Relaxed structures from a DFT study of Cd on Ti's site in SrTiO3 (Pm-3m)

They can include metastable forms and reference structures, such as a clean host or a free molecule. Learned potentials proposed many of the starting structures, and made any amorphous part.

A periodic cell (CdO78Sr26Ti25, charge -1, atomic moments summing to 1 μB), relaxed in r2SCAN:
130
Lattice="11.72 3.9067 0 0 11.72 -3.9067 3.9067 0 11.72" pbc="T T T"
O 2.192 11.529 -2.238
O 9.899 11.71 -2.063
O 3.929 9.52 -1.951
Ti 1.968 9.76 -1.959
Ti 9.762 9.765 -1.971
O 7.811 9.893 -1.953
O 7.827 13.472 -1.97
Ti 9.769 13.684 -1.964
Ti 5.844 9.761 -1.946
O 5.696 11.708 -1.868
O 11.71 13.8 -1.945
O 1.806 7.765 -1.807
O 1.961 2.246 -0.138
Sr 3.931 3.923 -0.022
Sr 7.824 3.902 -0.027
O 1.943 5.702 -0.002
O 9.715 5.754 -0.006
O 5.866 5.956 -0.003
Sr 3.918 7.802 0.004
Sr 7.804 7.822 0.004
Sr 11.712 7.821 -0.011
O 5.859 9.662 -0.006
O 1.961 9.926 0
O 9.766 9.871 0.003
Sr 3.912 11.711 0.01
Sr 7.822 11.71 -0.006
Sr 11.706 11.733 -0.005
O 9.758 13.578 0.001
O 6.086 3.92 1.843
O 2.096 7.862 1.804
O 5.987 11.724 1.822
Ti 5.893 1.951 1.949
O 11.577 5.584 1.939
O 3.914 5.736 1.942
O 9.927 7.824 1.865
O 7.814 9.641 1.949
Ti 1.957 9.759 1.949
Ti 9.781 9.772 1.943
O 11.695 10.013 1.949
O 11.72 13.571 1.937
Cd 1.952 1.954 1.953
O 4.048 2.23 1.964
Ti 5.857 5.848 1.959
Ti 1.935 5.869 1.959
Ti 9.732 5.858 1.955
O 7.798 6.059 1.967
Ti 5.865 9.765 1.968
O 3.913 9.913 1.957
Ti 9.757 13.665 1.954
O 9.537 3.893 2.062
O 5.728 7.824 2.06
O 9.606 11.738 2.052
O 1.713 4.098 2.235
O 5.91 2.057 3.91
Sr 3.906 3.916 3.909
Sr 7.8 3.91 3.931
Sr 11.693 3.89 3.928
O 5.844 5.724 3.898
O 9.74 5.963 3.921
Sr 3.914 7.825 3.906
Sr 7.812 7.824 3.903
O 9.761 9.675 3.906
O 5.87 9.9 3.898
O 13.687 10.025 3.938
Sr 3.908 11.711 3.912
Sr 7.805 11.71 3.904
Sr 11.707 11.741 3.912
O 13.671 13.52 3.921
O 9.801 13.773 3.902
O 1.942 1.658 4.043
Sr 11.666 7.812 3.958
O 5.951 7.802 5.67
O 13.757 7.822 5.702
O 9.863 3.913 5.769
O 3.911 9.675 5.847
Ti 13.677 9.779 5.834
O 9.858 11.718 5.767
O 3.917 1.86 5.879
Ti 5.86 1.946 5.851
O 7.818 2.092 5.889
O 7.802 5.761 5.86
Ti 5.86 5.867 5.864
Ti 9.763 5.853 5.863
Ti 13.667 5.852 5.892
O 3.901 5.953 5.87
O 11.702 5.97 5.903
O 11.717 9.677 5.857
Ti 5.856 9.755 5.883
Ti 9.765 9.765 5.859
O 7.814 9.857 5.861
Ti 9.764 13.68 5.855
Ti 13.671 13.667 5.852
O 11.728 13.773 5.858
O 5.758 3.907 5.971
O 9.671 7.815 5.95
O 5.775 11.712 6.014
O 13.58 11.732 6.048
O 13.568 3.905 6.087
O 5.857 1.794 7.794
Sr 3.906 3.915 7.806
Sr 7.827 3.91 7.8
Sr 11.701 3.905 7.825
O 9.729 5.761 7.816
O 5.859 6.011 7.796
O 13.672 6.021 7.831
Sr 3.9 7.801 7.811
Sr 7.822 7.792 7.808
Sr 11.726 7.822 7.814
O 5.844 9.51 7.779
O 13.663 9.632 7.819
O 9.769 9.857 7.811
Sr 3.907 11.709 7.808
Sr 7.865 11.719 7.759
Sr 11.719 11.707 7.813
O 9.791 13.57 7.797
O 13.689 13.81 7.819
O 5.964 3.909 9.541
O 7.828 1.844 9.722
O 3.894 2.046 9.747
Ti 5.863 1.962 9.734
O 13.773 3.906 9.651
O 11.712 5.721 9.737
O 9.927 7.796 9.666
O 3.898 5.712 9.762
Ti 5.854 5.869 9.772
Ti 9.774 5.869 9.765
Ti 13.672 5.863 9.773
O 7.811 5.965 9.782
O 9.666 3.901 9.856
O 13.544 7.808 9.898

A periodic cell (CdO78Sr26Ti25, charge +1, atomic moments summing to 1 μB), relaxed in r2SCAN:
130
Lattice="11.72 3.9067 0 0 11.72 -3.9067 3.9067 0 11.72" pbc="T T T"
O 2.198 11.595 -2.085
Ti 1.955 9.742 -1.957
O 3.95 9.658 -1.956
Ti 9.765 9.712 -1.97
Ti 5.861 9.778 -1.96
O 7.834 9.813 -1.95
O 9.813 11.717 -2.046
Ti 9.813 13.554 -1.965
O 11.758 13.699 -1.952
O 1.931 7.792 -1.882
O 5.874 11.741 -1.885
O 7.942 13.784 -1.938
O 1.706 2.04 -0.109
Sr 7.762 7.838 -0.065
Sr 11.735 7.887 -0.112
Sr 3.906 3.904 -0.034
Sr 7.816 3.89 -0.04
O 1.944 5.782 -0.003
O 9.773 5.846 0.002
O 5.866 5.936 -0.002
Sr 3.915 7.815 -0.02
O 5.875 9.702 -0.007
O 1.969 9.825 0.019
O 9.79 9.845 0
Sr 3.91 11.707 -0.018
Sr 7.813 11.717 -0.01
Sr 11.76 11.714 -0.008
O 9.823 13.582 0.011
Ti 5.869 1.987 1.938
O 4.063 2.165 1.931
O 6.057 3.95 1.87
O 3.889 5.666 1.946
Ti 5.785 5.838 1.946
O 2.133 7.811 1.877
O 10.114 7.818 1.878
O 7.845 9.566 1.931
O 6.002 11.706 1.88
Cd 1.855 1.932 1.953
O 9.89 3.996 2.048
O 11.172 4.781 1.987
Ti 1.91 5.869 1.957
O 7.82 6.045 1.956
Ti 9.64 6.056 1.958
O 5.706 7.803 2.008
Ti 1.989 9.736 1.978
Ti 5.871 9.741 1.951
Ti 9.772 9.831 1.951
O 3.929 9.896 1.956
O 11.715 10.04 1.966
O 9.598 11.716 2.042
O 11.73 13.541 1.99
Ti 9.755 13.676 1.962
O 1.579 4.004 2.066
O 5.924 2.022 3.907
Sr 3.898 3.891 3.921
Sr 7.805 3.903 3.933
O 5.85 5.781 3.893
O 1.97 5.963 3.921
O 9.777 6.016 3.904
Sr 3.913 7.802 3.922
O 9.764 9.671 3.903
O 5.904 9.816 3.889
Sr 3.917 11.7 3.889
Sr 7.8 11.719 3.925
Sr 11.719 11.735 3.938
O 13.704 13.548 3.922
O 9.753 13.746 3.916
O 1.797 1.799 4.019
Sr 7.77 7.841 3.958
Sr 11.703 7.867 4.029
Sr 11.766 3.78 4.106
O 3.913 1.852 5.832
Ti 5.871 1.929 5.829
O 9.844 3.901 5.784
O 7.815 5.783 5.834
O 5.92 7.797 5.76
O 13.741 7.809 5.791
O 3.927 9.711 5.831
O 9.808 11.718 5.778
O 11.737 13.714 5.838
O 7.826 2.06 5.855
O 5.785 3.896 5.918
Ti 5.869 5.839 5.852
Ti 13.663 5.838 5.905
O 3.913 5.909 5.872
Ti 9.771 5.868 5.865
Ti 5.875 9.741 5.855
O 11.726 9.718 5.863
O 7.826 9.803 5.864
Ti 9.766 9.769 5.864
Ti 13.691 9.755 5.861
O 5.844 11.702 5.89
Ti 13.677 13.638 5.859
Ti 9.771 13.674 5.865
O 13.586 3.879 6.017
O 11.696 5.918 5.952
O 9.716 7.816 5.97
O 13.635 11.716 5.98
Sr 3.959 11.621 7.649
O 5.89 1.87 7.794
Sr 3.915 3.892 7.791
Sr 7.815 3.905 7.8
Sr 11.711 3.9 7.843
O 9.712 5.768 7.821
O 5.889 5.939 7.801
O 13.671 5.953 7.82
Sr 3.94 7.772 7.791
Sr 7.823 7.803 7.821
Sr 11.719 7.805 7.825
O 5.863 9.641 7.789
O 13.675 9.685 7.817
O 9.781 9.865 7.812
Sr 7.846 11.71 7.794
Sr 11.718 11.699 7.799
O 9.866 13.592 7.804
O 13.72 13.761 7.814
Ti 5.86 1.946 9.722
O 3.891 1.984 9.659
O 5.911 3.908 9.654
O 13.728 3.901 9.695
O 3.913 5.819 9.742
O 11.724 5.795 9.749
O 9.855 7.807 9.684
O 7.81 1.911 9.835
O 9.731 3.898 9.849
Ti 13.683 5.832 9.781
Ti 5.88 5.856 9.753
O 7.82 5.898 9.794
Ti 9.771 5.859 9.76
O 13.63 7.817 9.835

A periodic cell (CdO36Sr12Ti11, charge -2), relaxed in r2SCAN with forces of up to 0.11 eV/Å left:
60
Lattice="3.9067 7.8133 3.9067 3.9067 3.9067 -7.8133 -3.9067 7.8133 -3.9067" pbc="T T T"
Sr 0.022 11.752 -11.696
Cd 1.971 13.682 -9.746
Sr 0.008 7.82 -7.792
Sr 3.932 7.818 -7.786
O 1.969 9.728 -7.801
Sr 0.019 11.741 -7.796
Sr 3.923 15.631 -7.795
O 1.904 13.632 -7.625
O 3.742 5.867 -5.868
Ti -1.933 9.786 -5.877
O 0.023 9.789 -5.889
O 3.905 9.85 -5.89
Ti 5.866 9.814 -5.853
O 3.9 17.511 -5.868
O -0.028 5.894 -5.836
Ti 1.934 5.88 -5.837
O 1.918 7.836 -5.839
Ti 1.972 9.784 -5.84
O 1.93 11.707 -5.788
O 5.881 11.769 -5.837
O -0.012 13.648 -5.765
Ti 1.96 13.683 -5.811
O 3.911 13.67 -5.84
Ti 5.874 13.682 -5.843
O 1.935 15.629 -5.808
O -1.962 9.776 -4.07
O 1.98 1.989 -3.933
Sr 0.02 3.913 -3.898
O 1.921 5.881 -3.884
Sr 0.016 7.835 -3.886
Sr 3.921 7.817 -3.894
O 2.056 9.743 -3.92
O 5.861 9.816 -3.894
Sr 0.01 11.722 -3.889
Sr 3.91 11.738 -3.889
O 1.97 13.648 -3.861
O 5.82 13.695 -3.906
O 1.974 3.93 -1.987
O -1.997 7.641 -1.999
O 2.026 7.801 -1.98
O 0.188 9.724 -2.015
O 2.003 11.722 -1.971
O 1.968 15.63 -1.997
Ti -1.93 5.834 -1.929
O 0.012 5.821 -1.935
Ti 1.972 5.876 -1.933
O 3.951 9.742 -1.933
Ti 2 9.776 -1.945
Ti 5.883 9.781 -1.949
O 5.815 11.723 -1.94
O 0.013 13.727 -1.947
Ti 1.956 13.688 -1.929
O 1.928 5.95 -0.003
Sr 0.009 7.835 0.01
Sr 3.922 7.831 0.005
O 1.967 9.762 0.005
O 1.948 13.602 -0.006
O 1.945 4.095 1.934
O 3.906 9.787 1.912
O 1.945 11.688 1.945

A periodic cell (CdO36Sr12Ti11, charge +1, net moment 1 μB), relaxed in HSE06:
60
Lattice="3.9067 7.8133 3.9067 3.9067 3.9067 -7.8133 -3.9067 7.8133 -3.9067" pbc="T T T"
O 0.039 9.801 -9.765
Cd 1.863 13.657 -9.762
O 1.905 7.809 -9.709
O 1.972 9.819 -7.794
O 1.786 13.53 -7.711
Sr 0.051 11.582 -7.646
O 2.033 15.64 -5.963
Ti 1.822 6.052 -5.884
O 2.298 7.805 -5.946
Ti -1.972 9.725 -5.915
Ti 5.798 9.778 -5.908
O 3.915 10.018 -5.869
O 3.899 13.591 -5.917
O 3.319 4.776 -5.833
O 0.02 6.031 -5.844
O 0.049 9.624 -5.81
Ti 1.99 9.792 -5.823
Ti 1.946 13.617 -5.823
O 2.081 4.015 -5.74
O 5.562 7.914 -5.739
O 1.842 11.707 -5.707
O -2.115 9.872 -3.999
Sr 3.892 15.641 -3.955
Sr -0.009 3.905 -3.89
O 1.975 6.053 -3.911
Sr -0.035 7.854 -3.865
O 2.059 9.642 -3.919
O 5.911 9.893 -3.902
Sr -0.055 11.71 -3.917
Sr 3.932 11.73 -3.937
O 5.838 13.662 -3.914
O 2.006 13.789 -3.923
O 2.027 17.505 -3.909
Sr 3.902 7.861 -3.8
O 2.063 3.92 -2.059
O -1.754 7.704 -2.062
O 2.139 11.771 -2.089
O 0.006 2.036 -2.036
Ti -1.966 5.835 -1.965
O 0.036 5.769 -1.984
Ti 1.973 5.867 -2.001
Ti 5.908 9.654 -2.005
Ti 1.956 9.787 -1.95
O 0.17 9.961 -1.99
O 0.006 13.547 -1.999
Ti 1.9 13.628 -1.968
O 3.904 5.938 -1.864
O 4.045 9.855 -1.933
O 1.867 15.624 -1.913
O 1.963 7.854 -1.847
Sr 0.031 15.54 -0.171
Sr 0.019 3.975 -0.139
Sr 0.014 7.816 -0.051
O 1.922 5.8 0.004
Sr 3.894 7.813 -0.012
O 1.987 9.894 -0.01
Sr 0.014 11.691 -0.021
O 1.938 13.562 -0.039
O 2.083 7.84 1.869
Ti 1.959 9.765 1.927

A periodic cell (CdO36Sr12Ti11), relaxed in HSE06 with forces of up to 0.11 eV/Å left:
60
Lattice="3.9067 7.8133 3.9067 3.9067 3.9067 -7.8133 -3.9067 7.8133 -3.9067" pbc="T T T"
O 0.027 9.763 -9.77
Cd 1.847 13.663 -9.762
O 1.908 7.78 -9.673
O 2.002 9.854 -7.798
Sr 0.061 11.552 -7.656
O 1.815 13.456 -7.653
O 2.323 7.807 -5.981
O 2.017 15.632 -6.003
Ti 1.83 6.058 -5.876
O 0.059 9.595 -5.862
Ti -1.972 9.713 -5.872
Ti 5.789 9.763 -5.885
O 3.901 10.059 -5.856
Ti 1.941 13.606 -5.851
O 3.897 13.584 -5.889
O 3.34 4.791 -5.816
O 0.027 6.028 -5.83
O -2.041 7.815 -5.771
Ti 1.993 9.799 -5.826
O 2.099 4.028 -5.7
O 5.573 7.977 -5.684
O 1.808 11.696 -5.638
O -2.041 9.967 -4.069
Sr 3.898 15.635 -3.968
O 1.988 6.107 -3.915
Sr -0.031 7.857 -3.861
O 2.031 9.592 -3.923
O 5.904 9.957 -3.894
Sr -0.064 11.712 -3.899
Sr 3.935 11.741 -3.935
O 5.85 13.629 -3.898
O 2.012 13.837 -3.889
O 2.011 17.479 -3.949
Sr 3.894 7.868 -3.79
O -1.819 7.646 -2.153
O 2.077 3.944 -2.13
O 2.116 11.763 -2.141
O 0.01 2.041 -2.041
O 0.045 5.75 -2.005
Ti 1.982 5.85 -1.993
Ti -1.946 5.861 -1.987
Ti 5.91 9.644 -1.98
Ti 1.95 9.78 -1.95
O 0.153 9.943 -1.98
O 4.022 9.859 -1.951
O 0.001 13.564 -2
Ti 1.895 13.622 -1.988
O 3.898 5.954 -1.837
O 1.958 7.862 -1.82
Sr 0.015 3.977 -0.154
Sr 0.018 15.523 -0.154
O 1.937 13.487 -0.051
O 1.897 5.779 -0.002
Sr 0.029 7.822 -0.048
Sr 3.896 7.813 -0.001
O 1.979 9.927 -0.016
Sr 0.019 11.692 -0.017
Sr 3.899 11.703 0.016
O 2.086 7.867 1.84
Ti 1.961 9.77 1.931

A periodic cell (CdO36Sr12Ti11, charge -1, net moment 1 μB), relaxed in HSE06 with forces of up to 0.11 eV/Å left:
60
Lattice="3.9067 7.8133 3.9067 3.9067 3.9067 -7.8133 -3.9067 7.8133 -3.9067" pbc="T T T"
O -0.007 9.861 -9.77
O 1.98 9.867 -7.822
Sr 0.004 11.685 -7.824
O 1.933 13.424 -7.677
O 2.112 7.79 -5.988
O 2.06 15.616 -6.012
O 3.794 5.569 -5.869
Ti 1.923 5.876 -5.874
O 0.004 5.981 -5.859
O 0.024 9.608 -5.923
Ti -1.954 9.736 -5.887
Ti 1.953 9.794 -5.851
Ti 5.826 9.764 -5.873
O 3.884 9.989 -5.871
O 3.901 13.537 -5.849
Ti 1.956 13.683 -5.85
O -2.059 7.803 -5.726
O 1.788 11.693 -5.679
O 5.726 15.571 -5.742
O 5.636 7.997 -5.648
O -1.924 9.997 -4.062
Sr 0.031 7.803 -3.957
O 1.936 6.016 -3.902
Sr 3.878 7.799 -3.882
O 1.968 9.591 -3.927
O 5.872 9.973 -3.886
Sr -0.003 11.74 -3.916
Sr 3.914 11.734 -3.919
O 5.844 13.535 -3.909
O 1.958 13.805 -3.896
Sr 3.904 15.618 -3.925
O 1.947 17.428 -3.936
O 2.119 3.915 -2.153
O -1.727 7.612 -2.186
O 2.118 11.718 -2.124
O 0.006 2.071 -1.98
O 0.021 5.614 -1.958
Ti -1.915 5.844 -1.954
Ti 1.953 5.808 -1.978
O 3.9 9.615 -1.975
Ti 1.998 9.722 -1.953
Cd -1.95 9.756 -1.963
Ti 5.889 9.783 -1.979
O 0.111 10.069 -1.963
O 0.008 13.562 -1.967
O 3.881 6.003 -1.914
Ti 1.93 13.638 -1.943
O 1.781 7.82 -1.845
O 5.688 11.695 -1.8
Sr -0.008 3.893 -0.017
O 1.929 5.744 -0.01
Sr 0.01 7.804 0.008
Sr 3.912 7.799 0.003
O 1.97 9.883 -0.015
Sr 0.007 11.72 0.005
Sr 3.901 11.687 -0.004
O 1.942 13.448 -0.038
O 2.087 7.85 1.817
Ti 1.954 9.757 1.947
Sr 3.901 7.798 3.889

A periodic cell (CdO36Sr12Ti11, charge -2), relaxed in HSE06 with forces of up to 0.20 eV/Å left:
60
Lattice="3.9067 7.8133 3.9067 3.9067 3.9067 -7.8133 -3.9067 7.8133 -3.9067" pbc="T T T"
O 0.003 9.847 -9.744
O 1.844 7.767 -9.605
O 2.01 9.932 -7.821
Sr -0.012 11.676 -7.846
O 1.877 13.352 -7.644
O 2.065 15.606 -6.053
O 2.07 7.815 -6.032
O 0.031 9.644 -5.963
O 3.737 5.644 -5.929
Ti 1.954 5.854 -5.869
Ti -1.944 9.757 -5.862
Ti 1.963 9.782 -5.868
Ti 5.855 9.757 -5.856
O 3.902 9.953 -5.859
O 3.915 13.549 -5.91
Ti 1.956 13.666 -5.876
O -0.026 6.016 -5.815
O -2.048 7.817 -5.683
O 5.701 7.988 -5.578
O 1.835 11.684 -5.604
O -1.861 10.07 -4.093
Sr 0.04 7.812 -3.95
O 1.925 17.394 -3.952
O 1.958 6.057 -3.904
Sr 3.879 7.798 -3.881
O 1.959 9.553 -3.924
O 5.912 10.019 -3.896
Sr 0.026 11.747 -3.891
Sr 3.92 11.721 -3.932
O 5.776 13.503 -3.921
O 1.996 13.842 -3.878
Sr 3.905 15.615 -3.922
O 2.087 3.925 -2.226
O -1.777 7.623 -2.25
O 2.153 11.724 -2.151
O 0.021 5.657 -1.968
Ti 1.955 5.827 -1.962
Ti -1.937 5.854 -1.974
O 3.947 9.594 -2.016
Cd -1.947 9.759 -1.962
Ti 1.965 9.755 -1.961
Ti 5.849 9.777 -1.965
O 0.014 13.576 -1.993
Ti 1.975 13.647 -1.959
O 0.008 2.06 -1.919
O 3.891 5.965 -1.868
O 0.183 9.965 -1.896
O 1.851 7.794 -1.796
O 5.674 11.699 -1.771
Sr -0.007 3.898 -0.011
O 1.912 5.678 -0.007
Sr 0.019 7.805 -0.007
Sr 3.921 7.809 -0.002
O 2.054 9.92 -0.001
Sr 0.013 11.72 0.001
Sr 3.907 11.702 0.01
O 1.918 13.405 -0.026
Sr -0.002 15.611 -0.019
O 2.078 7.843 1.775
Ti 1.96 9.759 1.945

A periodic cell (CdO36Sr12Ti11, charge -1, net moment 1 μB), relaxed in HSE06 with forces of up to 0.16 eV/Å left:
60
Lattice="3.9067 7.8133 3.9067 3.9067 3.9067 -7.8133 -3.9067 7.8133 -3.9067" pbc="T T T"
O -0.004 9.836 -9.788
Cd 1.957 13.728 -9.76
Sr 3.833 7.809 -7.867
O 1.959 9.909 -7.831
Sr 0 11.678 -7.849
O 1.885 13.363 -7.643
O 2.035 7.812 -6.034
O 2.06 15.6 -6.003
O 3.747 5.708 -5.906
Ti 1.951 5.853 -5.901
O 0.018 9.674 -5.91
Ti 1.965 9.774 -5.872
O 3.903 9.914 -5.941
O 3.922 13.54 -5.903
Ti 1.965 13.648 -5.874
O -0.015 5.992 -5.833
Ti -1.945 9.759 -5.82
O -2.028 7.839 -5.673
O 5.75 15.58 -5.717
O 1.867 11.68 -5.618
O 5.788 8.065 -5.284
O -1.93 10.135 -4.065
Sr 0.045 7.797 -3.95
O 5.873 9.882 -3.965
O 1.935 6.011 -3.919
O 2.002 9.56 -3.926
Sr 0.068 11.73 -3.921
Sr 3.902 11.71 -3.936
O 5.802 13.514 -3.941
O 2.007 13.829 -3.878
Sr 3.911 15.607 -3.898
O 1.953 17.411 -3.948
Sr 3.846 7.777 -3.834
O 2.067 3.919 -2.248
O -1.8 7.655 -2.221
O 2.143 11.721 -2.131
O -0.001 2.04 -1.958
O 0.013 5.676 -1.954
Ti 1.955 5.793 -2.005
Ti -1.942 5.877 -1.989
O 3.948 9.599 -1.977
Ti 1.96 9.734 -1.961
O 0.026 13.609 -2.031
Ti 1.973 13.635 -1.971
O 3.887 5.94 -1.871
Ti 5.856 9.722 -1.888
O 0.174 9.956 -1.944
O 5.709 11.663 -1.893
O 1.856 7.774 -1.798
O 1.925 5.579 0.005
Sr -0.025 7.823 -0.042
Sr 3.943 7.808 -0.011
O 2.025 9.895 -0.004
Sr 0.044 11.722 0.021
Sr 3.907 11.702 -0.027
O 1.935 13.438 -0.026
Sr 0.007 15.614 -0.003
Ti 1.955 5.937 1.844
O 2.071 7.803 1.785
Ti 1.954 9.8 1.932

A periodic cell (CdO36Sr12Ti11, net moment 2 μB), relaxed in HSE06 with forces of up to 0.11 eV/Å left:
60
Lattice="3.9067 7.8133 3.9067 3.9067 3.9067 -7.8133 -3.9067 7.8133 -3.9067" pbc="T T T"
O 0.002 9.892 -9.72
Sr -0.002 7.812 -7.803
Sr 3.866 7.819 -7.85
O 2.012 9.628 -7.813
Sr -0.004 11.727 -7.814
Sr 3.904 15.642 -7.782
O 1.836 13.886 -7.699
O 5.6 7.923 -6.049
O 0.018 9.652 -5.957
O 1.829 11.725 -5.956
O 5.739 15.616 -5.955
O 3.781 5.567 -5.942
Ti 1.913 5.869 -5.87
Ti -1.957 9.769 -5.902
Ti 1.942 9.774 -5.857
Ti 5.845 9.797 -5.873
O 3.905 13.558 -5.918
O -0.004 5.983 -5.798
O 2.089 7.796 -5.774
O 3.899 9.937 -5.813
Ti 1.957 13.672 -5.82
O 2.067 15.645 -5.711
O -1.833 9.551 -4.022
O 1.898 2.061 -3.909
Sr 0.005 3.905 -3.911
O 1.988 5.782 -3.888
O -2.011 5.953 -3.906
Sr 0.013 7.791 -3.915
Sr 3.894 7.83 -3.905
O 5.916 9.673 -3.907
O 1.916 9.842 -3.925
Sr 0.004 11.714 -3.909
Sr 3.9 11.721 -3.904
O 2.006 13.564 -3.905
O 5.769 13.764 -3.916
O 1.839 15.606 -2.102
O 0.006 5.686 -2.001
Ti 1.962 5.851 -1.957
O 1.808 7.831 -2.04
O 3.906 9.634 -2.017
Cd -1.953 9.765 -1.955
Ti 5.879 9.774 -1.971
O 5.678 11.698 -2.03
O -0.003 13.547 -2
O 0 2.067 -1.895
O 2.076 3.9 -1.857
Ti -1.938 5.828 -1.941
O 3.886 5.975 -1.859
Ti 2 9.753 -1.945
O 0.121 10.075 -1.873
O 2.128 11.736 -1.876
Ti 1.934 13.668 -1.936
O -1.693 7.703 -1.764
O 1.894 5.998 -0.001
Sr 0.039 7.805 0.039
Sr 3.909 7.812 -0.01
O 2.041 9.673 0.007
Sr 0 15.614 -0.029
O 2.073 7.822 2.048
Ti 1.953 9.766 1.953

A periodic cell (CdO36Sr12Ti11), relaxed in DD-RSH-CAM with forces of up to 0.12 eV/Å left:
60
Lattice="3.9067 7.8133 3.9067 3.9067 3.9067 -7.8133 -3.9067 7.8133 -3.9067" pbc="T T T"
O 0.026 9.754 -9.769
Cd 1.874 13.663 -9.763
O 1.916 7.779 -9.685
O 1.998 9.845 -7.799
Sr 0.06 11.559 -7.662
O 1.825 13.47 -7.648
O 2.294 7.807 -5.972
O 2.013 15.631 -5.988
Ti 1.818 6.056 -5.874
O 0.058 9.612 -5.864
Ti -1.972 9.719 -5.874
Ti 5.794 9.766 -5.882
O 3.903 10.037 -5.862
Ti 1.94 13.608 -5.852
O 3.899 13.594 -5.885
O 3.321 4.798 -5.82
O 0.019 6.024 -5.831
Ti 1.993 9.799 -5.83
O 2.094 4.034 -5.712
O 5.59 7.983 -5.698
O 1.822 11.695 -5.656
O -2.032 9.956 -4.077
Sr 3.896 15.635 -3.968
O 2.01 17.487 -3.951
O 1.976 6.101 -3.916
Sr -0.035 7.863 -3.857
O 2.038 9.61 -3.924
O 5.904 9.944 -3.891
Sr -0.058 11.712 -3.903
Sr 3.929 11.736 -3.94
O 5.839 13.645 -3.897
O 2.004 13.816 -3.888
Sr 3.895 7.871 -3.795
O 2.066 3.948 -2.128
O -1.828 7.637 -2.142
O 2.114 11.764 -2.118
O 0.008 2.034 -2.033
O 0.044 5.755 -1.997
Ti -1.945 5.857 -1.987
Ti 1.981 5.856 -1.992
Ti 5.912 9.638 -1.978
Ti 1.964 9.783 -1.951
O 4.027 9.85 -1.953
O 0.173 9.932 -1.983
O 0.004 13.574 -1.996
Ti 1.898 13.629 -1.986
O 1.867 15.63 -1.876
O 3.897 5.943 -1.849
O 1.966 7.861 -1.835
Sr 0.018 3.982 -0.152
Sr 0.019 15.519 -0.149
O 1.904 5.792 -0.004
Sr 0.031 7.82 -0.045
Sr 3.889 7.808 0.003
O 1.985 9.908 -0.012
Sr 0.026 11.69 -0.02
Sr 3.891 11.7 0.025
O 1.933 13.5 -0.049
O 2.076 7.866 1.857
Ti 1.959 9.771 1.934

A periodic cell (CdO36Sr12Ti11, charge -1, net moment 1 μB), relaxed in DD-RSH-CAM with forces of up to 0.13 eV/Å left:
60
Lattice="3.9067 7.8133 3.9067 3.9067 3.9067 -7.8133 -3.9067 7.8133 -3.9067" pbc="T T T"
O -0.004 9.897 -9.774
Sr 3.894 7.795 -7.788
O 1.971 9.807 -7.827
Sr 0.048 11.702 -7.822
Sr 3.926 15.672 -7.776
Sr 3.894 11.672 -7.749
O 1.978 13.485 -7.638
O 2.031 7.773 -5.966
Ti 1.964 5.842 -5.873
O 0.015 9.615 -5.94
Ti -1.945 9.805 -5.882
Ti 5.841 9.765 -5.854
O 3.874 9.965 -5.88
Ti 1.965 13.696 -5.855
O 2.093 15.607 -5.936
O 3.738 5.622 -5.831
O 5.619 7.991 -5.756
Ti 1.944 9.777 -5.843
O 3.907 13.52 -5.801
O 5.705 15.569 -5.808
O 1.781 11.675 -5.713
O -1.907 9.912 -4.097
Sr 0.022 7.776 -3.996
Sr -0.019 11.795 -3.954
O 1.942 17.473 -3.952
O 1.87 5.971 -3.902
Sr 3.922 7.774 -3.934
O 1.991 9.569 -3.938
O 5.863 9.892 -3.895
Sr 3.928 11.723 -3.939
Sr 7.796 11.73 -3.906
O 5.853 13.568 -3.912
O 1.898 13.739 -3.874
Sr 3.932 15.625 -3.936
O 2.136 3.922 -2.13
O -1.65 7.623 -2.093
O 2.086 11.663 -2.061
O 0.009 2.084 -1.981
Ti -1.9 5.844 -1.958
Ti 1.937 5.819 -1.978
O 3.86 6.031 -1.951
Ti 2.024 9.635 -1.96
O 3.907 9.564 -1.975
Cd -1.873 9.765 -1.961
Ti 5.889 9.79 -1.951
O 0.293 10.327 -1.986
O 3.824 13.704 -1.98
Ti 1.927 13.764 -1.957
O 0.015 5.558 -1.941
O 1.67 7.811 -1.892
O 5.654 11.672 -1.861
O -0.01 13.571 -1.948
O 1.834 15.615 -1.883
O 1.944 5.806 -0.029
Sr 3.91 7.808 0.016
O 1.985 9.771 -0.002
Sr 3.899 11.7 0.004
O 1.937 13.521 -0.028
O 2.076 7.838 1.89
Ti 1.956 9.754 1.94

A periodic cell (CdO36Sr12Ti11, charge -2), relaxed in DD-RSH-CAM:
60
Lattice="3.9067 7.8133 3.9067 3.9067 3.9067 -7.8133 -3.9067 7.8133 -3.9067" pbc="T T T"
O 0.003 9.835 -9.744
O 2.008 9.909 -7.82
Sr -0.006 11.685 -7.84
O 1.885 13.376 -7.631
O 2.06 7.815 -6.017
O 0.031 9.654 -5.962
O 2.059 15.604 -6.031
O 3.723 5.66 -5.922
Ti 1.947 5.854 -5.869
Ti -1.942 9.761 -5.871
Ti 1.962 9.779 -5.868
Ti 5.855 9.767 -5.856
O 3.9 9.943 -5.86
O 3.915 13.559 -5.898
Ti 1.954 13.662 -5.866
O -0.031 6.004 -5.817
O -2.044 7.819 -5.705
O 5.759 15.575 -5.712
O 5.711 8.002 -5.601
O 1.843 11.682 -5.617
O -1.869 10.047 -4.106
O 1.929 17.41 -3.956
O 1.952 6.044 -3.903
Sr 0.032 7.813 -3.948
Sr 3.886 7.796 -3.884
O 1.967 9.566 -3.926
O 5.912 10.005 -3.897
Sr 0.019 11.738 -3.898
Sr 3.919 11.721 -3.928
O 5.779 13.518 -3.921
O 1.992 13.826 -3.873
Sr 3.908 15.615 -3.919
O 2.078 3.927 -2.213
O -1.787 7.608 -2.227
O 2.142 11.725 -2.136
O 0.022 5.667 -1.968
Ti -1.937 5.842 -1.975
Ti 1.957 5.83 -1.963
O 3.953 9.606 -2.014
Cd -1.947 9.758 -1.962
Ti 1.973 9.756 -1.961
Ti 5.851 9.774 -1.966
O 0.013 13.588 -1.992
Ti 1.974 13.65 -1.958
O 0.008 2.051 -1.931
O 3.891 5.956 -1.868
O 0.197 9.949 -1.904
O 1.862 7.794 -1.812
O 5.686 11.698 -1.786
Sr -0.003 3.897 -0.011
O 1.914 5.7 -0.008
Sr 0.015 7.806 -0.007
Sr 3.918 7.808 -0.005
O 2.05 9.905 -0.001
Sr 0.01 11.716 -0.002
Sr 3.907 11.704 0.006
O 1.917 13.419 -0.026
Sr 0.002 15.615 -0.014
O 2.07 7.847 1.79
Ti 1.959 9.758 1.945
